compound  space group  system  functional  volume per atom [Å³/atom]  experimental value
CrB-type YSi  -  -1.5% biaxial strain in the (100) plane  hybrid DFT (HSE06)  21.1  -
BaCdTe2  I-4m2  -  DFT (r2SCAN)  36.3  -
AuTa$_{4}$  #69  -  hybrid DFT (HSE06)  17.9  -
PbGa$_{2}$ZnN$_{4}$  #25  -  optPBE-vdW  13.5  -
TiN  -  +1% biaxial strain in the (001) plane  MEAM (force field)  9.7  unstrained TiN (Fm-3m): volume 9.49 Å³/atom (diffraction)
GaAl$_{2}$AsP$_{2}$  #119  -  SOGGA  21.0  -
RbIBr$_{2}$  #194  -  DFT-PBEsol  53.1  -
ZnMgGe$_{2}$P$_{4}$  #82  -  r2SCAN+SOC  21.0  -
Sr2TiPtO6  I4/m  -  DFT (r2SCAN)  12.1  -
Sr2ZnGa3Al4  P-4m2  -  DFT (LDA)  20.1  -
ordered Sn$_{0.5}$Ge$_{0.5}$Te  #6  -  rVV10  34.5  -
Au5Sn  R32  -  PET-OMAD-S (machine-learned potential)  17.8  volume 17.88 Å³/atom (diffraction)